## Sr2AgBi in No. 123, started as P4/mmm (form 2)
r2SCAN meta-GGA results
atomic volume: 32 Å³/atom

## Sn2SSe3 in Pmn21
rev-vdW-DF2 results
atomic volume: 26 Å³/atom

## CsNaInBi in No. 160
GGA-PBEsol results
atomic volume: 41 Å³/atom

## lithium niobite (LiNbO2), +3% uniaxial strain along [1-100]
GGA-PBEsol results
atomic volume: 10 Å³/atom
experiment: unstrained LiNbO2 (P63/mmc): volume = 9.66 Å³/atom (diffraction)

## Ti6O in No. 162, +1% uniaxial strain along [0001]
CHGNet 0.3.0 (machine-learned potential) results
atomic volume: 16 Å³/atom
experiment: unstrained Ti6O (P-31m): volume = 15.43 Å³/atom (diffraction)

## SrN6 in No. 11, +1.5% uniaxial strain along [100]
GGA-PBEsol results
atomic volume: 14 Å³/atom

## Sr2YO3 in No. 164, P3m1 order with 33% unlike pairs
SevenNet-l3i5 (machine-learned potential) results
atomic volume: 16 Å³/atom

## CoFe2Ni9 in No. 123
MACE-MPA-0 (machine-learned potential) results
atomic volume: 11 Å³/atom

## FePtF6 in No. 163, spins alternating (0001) planes
GGA-PBEsol results
atomic volume: 12 Å³/atom

## Mn5Zn in No. 65
PET-OMat-S (machine-learned potential) results
atomic volume: 12 Å³/atom

## BaBiO3 in No. 221, at 2 GPa
HSE06 hybrid DFT results
atomic volume: 16 Å³/atom
experiment: BaBiO3 (C2/m) at ambient pressure: volume = 16.42 Å³/atom (diffraction)

## Hg3Mn3Se2Te4 in No. 156
SevenNet-0 (machine-learned potential) results
atomic volume: 33 Å³/atom

## ordered Sn0.5Si0.5O2 in No. 149, P312 order with 88% unlike pairs
MACE-MPA-0+D3(BJ) (machine-learned potential) results
atomic volume: 19 Å³/atom

## In3Al4AsBi6 in R3m, -0.8% uniaxial strain along [0001]
GGA-PBEsol results
atomic volume: 33 Å³/atom

## Ni3Al5 in No. 12, -3% biaxial strain in the (001) plane
r2SCAN meta-GGA results
atomic volume: 13 Å³/atom

## LaZnAl2Si in I4mm
r2SCAN meta-GGA results
atomic volume: 19 Å³/atom

## NbF5 in No. 85, at 3 GPa
vdW-DF results
atomic volume: 13 Å³/atom
experiment: NbF5 (C2/m) at ambient pressure: volume = 14.72 Å³/atom (diffraction)

## C12H4I4O2S4 in No. 2
rVV10 results
atomic volume: 17 Å³/atom
experiment: volume = 17.76 Å³/atom (300 K, diffraction)

## Sc3Sb2Te in No. 194
r2SCAN meta-GGA results
atomic volume: 26 Å³/atom

## Bi-IV, -2% uniaxial strain along [010]
HSEsol results
atomic volume: 30 Å³/atom
experiment: unstrained Bi (R-3m): volume = 34.99 Å³/atom (4 K, diffraction)

## B5P2Bi2Sb in No. 160, -2.4% biaxial strain in the (11-20) plane
GGA-PBEsol results
atomic volume: 16 Å³/atom

## RhCo3Ag3Cu in No. 115, -0.75% biaxial strain in the (110) plane
SevenNet-l3i5 (machine-learned potential) results
atomic volume: 14 Å³/atom

## KBaI2Br in No. 47, at 1.5 GPa, started as P21/m
GGA-PBEsol results
atomic volume: 38 Å³/atom

## Cr7Ge in No. 139
GGA-PBEsol results
remark: doubtful
atomic volume: 12 Å³/atom

## MoCo2Ni in I-4m2
GGA-PBEsol results
atomic volume: 11 Å³/atom

## TaWMoS6 in Cm, +1% biaxial strain in the (001) plane
rev-vdW-DF2 results
atomic volume: 18 Å³/atom

## CsRbLa2O4 in No. 187
SevenNet-l3i5 (machine-learned potential) results
atomic volume: 21 Å³/atom

## RhCu2Al4 in No. 65, -2% biaxial strain in the (001) plane
PET-OMat-S (machine-learned potential) results
atomic volume: 14 Å³/atom

## InGa6P3As4 in No. 160, +2% biaxial strain in the (0001) plane
r2SCAN meta-GGA results
atomic volume: 23 Å³/atom

## C4H12Br4FeAs in No. 216, at 1 GPa
rVV10 results
atomic volume: 14 Å³/atom

## Ti3Cu4 in No. 139, -1.6% uniaxial strain along [001]
EAM (force field) results
atomic volume: 14 Å³/atom
experiment: unstrained Ti3Cu4 (I4/mmm): volume = 13.86 Å³/atom (diffraction)

## TaRuCo2 in No. 123, +2.4% uniaxial strain along [100]
BEEF-vdW results
atomic volume: 13 Å³/atom